DFT results

When PbSO3 (P21/m) is measured, the volume is 14.77 Å³/atom (diffraction).
Q: What does DFT-PBE give for scotlandite (lead sulphite)?
A: The cell volume per atom is 16 A^3/atom.